Formula, Space group, System, Method, Result, observed
Mg8Cd16Zn7PdO32, C2/m, (001) surface, DFT (r2SCAN), surface energy 0.69 J/m², -
MgGaOSCl, P3̄m1, -, hybrid DFT (HSE06), calculated least direct gap 4.08 eV, -
trilithium hexafluorogallate, Ia3̄, -, r2SCAN+rVV10, volume 9.9 Å³ per atom, "Li3GaF6 (C2/c): volume = 10.22 Å³/atom (293 K, diffraction)"
SrCe2O4, Fd-3m, "neutral Sr vacancy, Sr-rich", DFT (r2SCAN), formation energy 2.14 eV, -
Be3TeSe2, Cc, -, r2SCAN+rVV10, volume 18.8 Å³ per atom, -
Co₂NiGe₃, Cmmm, -, DFT (r2SCAN), volume 13.6 Å³ per atom, -
LiCd₂Zn₂AlS₆, P2₁, -, hybrid DFT (HSE06), calculated least direct gap 3.38 eV, -
Pb5O8, R-3m, -, hybrid DFT (HSE06), calculated band gap 2.20 eV, -